Pb3S2Se (P-3m1); PET-MAD-S 1.6 (machine-learned potential) (remark: without LO-TO splitting); highest zone-center phonon: 224 cm-1
BN (P-6m2), sheet, 1 layer; HSE06 hybrid DFT; calculated band gap: 5.6 eV [measured: BN (P-6m2): optical gap 6.15 eV (nanostructure, 1 layer, 4 K, deep-UV reflectance contrast)]
InGa2AlP3N (Pm); DFT (PBEsol); density: 4.298 g/cm³; mean distance to the nearest neighbour: 2.164 Å; lattice constant a: 6.131 Å; lattice constant b: 3.770 Å; lattice constant c: 6.489 Å; β of the conventional cell: 90.26 °
Sc2Cd2InGaC4 (I-42m); DFT (PBE); hole mass (harmonic mean over directions): 0.980 m_e; highest zone-centre vibration of the computed cell: 507.0 cm⁻¹
NaSi2 (P4132); mBJ; calculated widest gap near the Fermi level: 0.361 eV; calculated gap between filled and empty levels: 0.055 eV
SnSi3Ge4 (P-43m), Al replacing Sn (Al(Sn)), substituted fraction x = 1/4; PET-OMat-S (machine-learned potential); substitution energy: -0.1 eV
LiY3S3Te2 (P-62m); DFT-LDA; calculated band gap: 1.4 eV
MgCdZn4O6 (P3m1), Mn replacing Zn (Mn(Zn)) (site 2 of 4), 25% Mn doping; r2SCAN meta-GGA; calculated gap between filled and empty levels: 0.000 eV
NbWS2Se2 (P-6m2), neutral O interstitial, 24-atom cell; GFN1-xTB (tight binding); density of states within about 0.4 eV of the Fermi level: 0.574 states/eV per atom
cadmium indate (I4_1/amd), Zr replacing In (Zr(In)), substituted fraction x = 1/8; MS2 (remark: doubtful: it includes the strain energy of another functional's geometry); substitution energy: -4.3 eV
MgCuAs (P4/nmm), neutral As vacancy, 24-atom cell; DFT (PBE); mean outward shift of the defect site's first shell of neighbours: -0.079 Å; largest shift of a host atom: 0.131 Å
Ge2SSe (Pmc2_1), 2D slab, 2 ML; rev-vdW-DF2; cleavage energy: 0.5 J/m2